Computed values

| Compound | Symmetry | Case | Functional | Result | experimental value |
|---|---|---|---|---|---|
| BaTeO3 | P21/m | - | DD-r2SCANH with spin-orbit coupling | computed bandgap energy 4.93 eV | band gap = 3.7 eV (powder, diffuse reflectance) |
| PbZrF8 | Pc | - | r2SCAN+rVV10 | V_avg (vs. Li, lower cutoff 1.5 V) 3.86 V; Li storage capacity down to 1.5 V 238 mAh/g; volume change on Li uptake down to 1.5 V 30 % | - |
| Ga2GeSe | No. 115 | - | DFT-r2SCAN | formation energy with respect to competing phases 17 meV/atom | - |
| Rb2ScBr3Cl2 | No. 42 | - | DFT-PBE | computed lowest direct bandgap 3.45 eV | - |
| LiBiS2 | R-3m | - | DFT-HSE06 | computed lowest direct bandgap 2.02 eV | - |
| Rb3Mn4CuP4 | No. 139 | double counting: following, kelvin: 600 | PBEsol+DMFT at 600 K, paramagnetic | paramagnetic DMFT band gap 0.8 eV; largest long-lived local moment along one axis in paramagnetic DMFT 4.6 μB; max. local √⟨m_z²⟩ (DMFT) 4.61 μB | - |
| Bi2Si2O7 | No. 113 | spin-unpolarized | DFT-r2SCAN | V/N 15.2 Å³/atom | - |
| TlLuZr3S8 | No. 166 | - | r2SCAN+rVV10 | shear modulus 20 GPa; Young's modulus (Y) 49 GPa | - |